| Compound | Space group | Theory | Remark | Highest phonon wavenumber at q = 0 (without LO–TO splitting) [cm-1] | measured |
|---|---|---|---|---|---|
| rhombohedral Ca3Mg2O2N2 | R-3m | HSE06 | without LO-TO splitting | 557 | - |
| bixbyite In2O3 | Ia-3 | r2SCANh | without LO-TO splitting | 633 | highest zone-centre phonon = 636 cm⁻¹ (at 10 K, by Raman spectroscopy, on a single crystal) |
| La5Y2Ga7O21 | R3 | r²SCAN | without LO-TO splitting | 719 | - |
| trigonal lead lanthanum titanium oxide (Pb4La4Ti7O24) | P3 | r2SCANh | without LO-TO splitting | 811 | - |
| orthorhombic ZrO(SeO3) | P2_12_12_1 | r2SCAN+D4 | without LO-TO splitting | 880 | - |
| orthorhombic lithium bismuth sulfide (LiBiS2) | Pnma | r²SCAN | without LO-TO splitting | 426 | - |
| monoclinic titanium tin oxide (Ti3SnO8) | Pm | B3LYP | without LO-TO splitting | 829 | - |
| monoclinic titanium tantalum oxide (Ti4Ta2O13) | C2/c | r2SCANh | without LO-TO splitting | 973 | - |
| cubic Na8Li(CN2)3(N3)3 | Pm-3m | r²SCAN | without LO-TO splitting | 2114 | - |
| thoreaulite (SnTa2O6) | - | r2SCANh | without LO-TO splitting | 932 | - |
| monoclinic barium indium tantalum sulfide (Ba2InTaS6) | P2_1/c | r²SCAN | without LO-TO splitting | 407 | - |
| triclinic Na3CaFe2(PO4)3 | P-1 | r2SCAN+U | without LO-TO splitting | 1149 | - |
| BaTiO3 | Amm2 | r2SCANh | without LO-TO splitting | 557 | highest zone-centre phonon = 532 cm⁻¹ (Raman scattering) |
| Zn16Zr15TiN32 | P3m1 | r²SCAN | without LO-TO splitting | 690 | - |
| rhombohedral lithium niobium tungsten oxide (LiNbWO6) | R3 | r²SCAN | without LO-TO splitting | 977 | - |
| monoclinic chromium molybdenum oxide (CrMoO6) | P2_1/c | r²SCAN | without LO-TO splitting | 1099 | - |
| hexagonal tungsten selenide (WSe2) | P6_3/mmc | HSE06+D3 | without LO-TO splitting | 329 | highest zone-centre phonon = 310 cm⁻¹ (resonant Raman scattering) |
| Cu3Al13O26H10 | R-3m | r²SCAN | without LO-TO splitting | 2069 | - |
| triclinic CaGe3Se4 | P1 | B3LYP | without LO-TO splitting | 211 | - |
| tetragonal Na3PO4 | I-42m | r²SCAN | without LO-TO splitting | 1002 | - |
| WSiO5 | Pnma | r²SCAN | without LO-TO splitting | 1173 | - |
| RbGdTi2O6 | Cmc21 | r²SCAN | without LO-TO splitting | 812 | - |
| monoclinic RbHf6(CN2)2F21 | Cm | r2SCANh | without LO-TO splitting | 2241 | - |
| monoclinic sodium lithium palladium carbide (Na3LiPd2C8) | Pm | HSE06 | without LO-TO splitting | 2057 | - |
| monoclinic Ba2Y2ZrTiN6 | C2 | HSEsol | without LO-TO splitting | 759 | - |
| tetragonal zirconium tungsten oxide (ZrWO5) | P4/n | r2SCAN+U | without LO-TO splitting | 969 | - |
| monoclinic rubidium rhenium oxide (Rb4Re2O9) | P2_1 | r2SCAN0 | without LO-TO splitting | 979 | - |
| tetragonal beryllium chromium oxide (Be15CrO16) | P-4m2 | r2SCAN+U | without LO-TO splitting | 1097 | - |
| orthorhombic In2AlAsSe3 | P222_1 | r2SCAN+rVV10 | without LO-TO splitting | 443 | - |
| tetragonal SiC2 | P4_32_12 | r2SCANh | without LO-TO splitting | 962 | - |
| trigonal WSeS | P31m | r2SCAN+rVV10 | without LO-TO splitting | 419 | WSeS (Janus 2H-type monolayer, P3m1): highest zone-centre phonon = 420 cm⁻¹ (monolayer, 298 K, Raman) |
| RbBePO4 | Pna21 | r²SCAN | without LO-TO splitting | 1204 | - |